[rev-vdW-DF2] Li2ThSe3 (space group R-3): density = 5.58 g/cm³, energy above competing phases = 66 meV/atom
[r²SCAN] Zr5Pb3Te (space group P63/mcm): mass that the first step takes up as H2 = 0.04 %
[r²SCAN+rVV10] As2O3 (space group Fdd2): bulk modulus = 18 GPa [lab value: As2O3 (P21/c): bulk modulus 15.4 GPa (fitted together with its high-pressure forms, by compression)]
[r²SCAN] KGdBe2Ge2 (space group P-3m1): shear modulus = 39.4 GPa, Young's modulus = 94 GPa